GaAuO₂ (space group P6₃/mmc) by DFT (PBEsol) -> volume 12 A^3/atom
AlInPAs (space group P3m1) by PET-MAD-S 1.6+D3(BJ) (machine-learned potential) -> volume 24 A^3/atom
BaSrPb2O6 (space group P4mm) by DFT-LDA -> volume 15 A^3/atom
InAgRb₂Cl₆ double perovskite (space group Fm3̄m), under biaxial strain of -1% in the (001) plane by PET-OMat-S+D3(BJ) (machine-learned potential) -> volume 28 A^3/atom
Ru₂Th (space group Fd3̄m), under biaxial strain of +1% in the (001) plane by r2SCAN meta-GGA -> volume 19 A^3/atom [experiment: unstrained Ru2Th (Fd-3m): volume 18.67 Å³/atom (diffraction)]
Nb₂SSe₃ (space group P3̄m1) by PBE+D3(BJ) -> volume 21 A^3/atom
Al₂Cu₂Ag₂Au₃ (space group P3m1), under 6 GPa by PET-OMat-S (machine-learned potential) -> volume 15 A^3/atom
Ti₂SiGe (space group Pmmm), -1% [001] uniaxial strain by DFT (PBEsol) -> volume 15 A^3/atom